DFT results

We ran non-SCC DFTB (tight binding) on low cristobalite (SiO₂) and found that its atomic volume is 13.5 Å³ per atom. Measurements on it find a volume of 14.11 Å³/atom (10 K, diffraction). When ordered In₀.₆₂₅Ga₀.₃₇₅Se (#156) is calculated with rev-vdW-DF2, the atomic volume is 27.9 Å³ per atom. When ZnSnN₂ (#187) is calculated with PBE+D3 (remark: doubtful: it includes the strain energy of another functional's geometry), the E_form is 0.66 eV/atom. When HfZrTiN₃ (#44) (+0.8% uniaxial deformation along [100]) is calculated with r2SCAN+rVV10, the calculated band gap Eg is 0.00 eV. When Cs2K2Mn3O6 (C2/m) is calculated with PBE+U, the a is 10.81 angstrom, the b lattice parameter is 6.451 angstrom, the c-axis lattice parameter is 8.260 angstrom and the β angle of the conventional unit cell is 90.10 °. We ran PBE0@PBE on In3GaTeSe3 (Pm) (-2.25% biaxial strain in the (001) plane, other dimensions held) and found that its calculated smallest valence-to-conduction band gap at the same k-point is 1.913 eV. We ran GFN1-xTB (tight binding) on Si₆Ge₅Sn (#8) and found that its bulk modulus B is 76 GPa. We ran PBE on ScFe6Ge6 (P6/mmm) (+2.25% shear strain between [1-100] and [11-20]) and found that its avg. NN distance rNN is 2.522 angstrom, its minimum first-shell distance around Fe is 2.481 angstrom and its first-shell Fe bond distance (max.) is 2.665 angstrom.